First-principles data

We ran HSE on Fe₃O₃Se₂Sr₂ [Pbam, orthorhombic] and found that its maximum site-projected spin moment is 3.494 Bohr magnetons. In the lab, it shows an ordered moment of 3.3 μB (for Fe, 2 K, neutron powder diffraction).
When Ag replacing Ti (AgTi) in As₂C₂Nb₃Ti [P3m1, trigonal] (1 in 4) is calculated with GGA-PBEsol, the energy of substitution is 5.2 eV.
We ran GGA-PBEsol on B replacing Si (BSi) (site 3 of 5) in ordered Sn₀.₁₈₇₅Si₀.₃₁₂₅Ge₀.₅ [Pm, monoclinic] (1 in 10) and found that its energy of substitution is 1.0 eV.
We ran r²SCAN on Ga replacing Al (GaAl) in AlSc₂ [P6₃/mmc, hexagonal] (1 in 12) and found that its cell parameter a is 4.885 Å, its c is 6.163 Å, its average distance from the dopant site to its 11 nearest neighbors is 3.084 Å and its relative variation of the volume per atom is -0.339 %.
We ran PET-OMat-S (machine-learned potential) on Ni₄Pt₃(112̄0) surface [R3m, rhombohedral] (5.3 Å film) and found that its surface formation energy is 2.2 J m-2.
We ran r2SCAN+D3(BJ)-ATM on Cu₅In(101̄0) surface [P6̄2m, hexagonal] (11.9 Å film) (remark: doubtful) and found that its average DOS within approximately ±0.2 eV of the Fermi level is 0.409 states/eV per atom.
When Ti replacing Zr (TiZr) (site 3 of 3) in HfP₆Zr₅ [C2/m, monoclinic] (1 in 15) is calculated with GGA-PBEsol, the energy of substitution is 0.7 eV.
We ran PET-OMat-S (machine-learned potential) on Si replacing Ga (SiGa) in AlAs₄GaIn₂ [I4̄2m, tetragonal] (1 in 5) and found that its energy of substitution is 0.9 eV.
We ran LDA on Sn₂Ta(010) surface [Fddd, orthorhombic] (9.8 Å film) (remark: doubtful: it includes the strain energy of another functional's geometry) and found that its surface formation energy is 1.5 J m-2.
We ran HSE on Ga₂InPSb₂(010) surface [Cm, monoclinic] (8.5 Å film) and found that its surface formation energy is 0.5 J m-2.
When neutral interstitial Pt (Ptᵢ) in LaP₂Pt₂Sr [P6₃/mmc, hexagonal] (48-atom cell) is calculated with r2SCAN+D3(BJ)-ATM, the average DOS within approximately ±0.4 eV of the Fermi level is 0.294 states/eV per atom.
When the (110) surface of YTaN2O [Pmc21] (9.4 Å film) is calculated with HSEsol, the ionization energy is 6.6 eV.